compound	space group	system	method	average volume per atom [Å³ per atom]	observed
CaBaTi2O6	P4mm	-	DFT (PBEsol)	12.0	-
In3NAs2	Imm2	-	WC	23.7	-
AgYPo2	R-3m	-	DFT (r2SCAN)	31.5	-
YCo2B2	Fddd	-	DFT (r2SCAN)	11.9	YCo2B2 (I4/mmm): volume 11.84 Å³/atom (diffraction)
Ru2Co11NiZn2	I4/mmm	-2% biaxial strain in the (001) plane	PET-OMat-S (machine-learned potential)	11.1	-
FrCrS2	R-3m	-	DFT (PBEsol)	22.7	-
LaSm3N4	Pm-3m	-1.2% uniaxial strain along [110]	DFT (PBEsol)	16.0	-
BaCuAg2In	I4mm	-3% uniaxial strain along [001]	PET-OMat-S (machine-learned potential)	24.9	-